| compound | symmetry | system | measured | functional | remark | computed lowest direct band-gap energy E_dir [eV] |
|---|---|---|---|---|---|---|
| In₄P₃As | Cm | - | - | RPBE | doubtful: the gap is so narrow that the bands may be crossed or inverted | 0.114 |
| zinc-blende SiGe | - | - | - | HSE03 | - | 2.415 |
| Mg₆HgTe₇ (magnesium mercury telluride) | R3m | on the lattice of Cd6HgTe7 | - | r2SCAN+D3(BJ) | - | 1.016 |
| SnSiC₂ | P4̄m2 | +2.4% biaxial strain in the (001) plane | - | PBE | - | 1.940 |
| InGaN2 | P63mc | at 8 GPa | In0.5Ga0.5N (alloy, wurtzite, P63mc): band gap = 1.75 eV (film, 295 K, optical absorption) | HSE06@PBE | - | 1.499 |
| cubic SrTiO3 | Pm-3m | +3% biaxial strain in the (001) plane | unstrained SrTiO3 (cubic perovskite, Pm-3m): smallest direct gap = 3.75 eV (Γ-Γ) | LDA | - | 2.048 |
| ZrSn₃S₂Se₆ | P3m1 | - | - | HSE06@PBE | - | 1.568 |
| Sn3GeSi2N8 | Pm | - | - | LDA | - | 1.216 |
| TaVSe₅ (tantalum vanadium selenide) | Pm | - | - | PBE | - | 0.417 |
| GaAl₂Sb₃ (gallium aluminum antimonide) | Imm2 | +1% uniaxial strain along [010] | - | PBE | - | 0.632 |
| NaLiGa₂Se₄ (sodium lithium gallium selenide) | C222₁ | - | - | PBEsol | - | 1.892 |
| SrPbHf₂O₆ (strontium lead hafnium oxide) | Fm3̄m | on the lattice of SrCaHf2O6 | - | SCAN | - | 3.633 |
| TlZnLaMoO₆ | F4̄3m | - | - | LDA | - | 1.940 |
| hexagonal Ge₂Sb₂Te₅ | P3̄m1 | at 4.5 GPa | Ge2Sb2Te5 (hexagonal, P-3m1) at ambient pressure: optical gap = 0.5 eV | PBE0 | doubtful: the run may have ended in a false, metastable or unconverged electronic or spin state | 0.638 |
| YSc₃Al₃N₇ (yttrium scandium aluminum nitride) | R3m | - | - | vdW-DF-cx | - | 1.274 |
| SnSi₃O₈ | R3m | - | - | HSE06@PBE | - | 5.120 |
| Sc₅InN₆ (scandium indium nitride) | C2/m | - | - | PBE | - | 0.964 |
| Ta2O5 | Pmmn | - | Ta2O5 (Amm2): band gap = 4.0 eV (powder, diffuse reflectance) | PBE0 | - | 5.047 |
| Al₂SiO₅ | C2/c | - | Al2SiO5 (Pnma): band gap = 9.1 eV (single crystal, XPS valence edge plus core-level electron energy loss onset) | HSE06@PBE | - | 7.432 |
| GeSi₅N₈ | R3̄m | - | - | PBE | - | 2.369 |
| TiO₂ (titanium oxide) | C222₁ | - | TiO2 (anatase, I41/amd): smallest direct gap = 3.98 eV (experiment quoted from earlier work) | LDA | - | 3.217 |
| BeZnSnGeP₄ | I4̄ | +1.5% shear strain between [001] and [110] | - | LDA | - | 1.163 |
| Pb₂SnTiO₆ (lead tin titanium oxide) | R3m | +1.6% uniaxial strain along [0001] | - | PBE | - | 2.533 |
| Ga₅As₃Sb₂ | Imm2 | - | GaAs0.6Sb0.4 (alloy, F-43m): band gap = 0.95 eV (298 K, E0 transition; flash-evaporated films and bulk samples, optical measurement) | PBE0 | - | 1.020 |
| pyrochlore Y₂Ge₂O₇ | Fd3̄m | - | - | PW91 | - | 3.454 |
| Al₂PAs | P3m1 | +1% biaxial strain in the (0001) plane | - | GW (G0W0@PBE) | - | 2.411 |
| Sn₂GeSiO₈ | Cmm2 | - | - | PBE | - | 1.320 |
| In₄GaAlP₆ (indium gallium aluminum phosphide) | Cm | - | - | HSE06@PBE | - | 1.788 |
| InGa2P3 | Imm2 | +2% biaxial strain in the (001) plane, other dimensions held | - | MS2 | - | 1.580 |
| Ga₅P₃As₂ | I4̄m2 | - | GaP0.6As0.4 (alloy, F-43m): smallest direct gap = 2.16 eV (polycrystal, 1e+17 carriers per cm³, 300 K, electroreflectance) | B3LYP | - | 1.926 |
| ZrS₂ (zirconium sulfide) | - | sheet | - | PBE | - | 1.695 |
| In₂GaAlN₄ (indium gallium aluminum nitride) | Pm | +1% uniaxial strain along [001] | - | HSE06@PBE | - | 1.698 |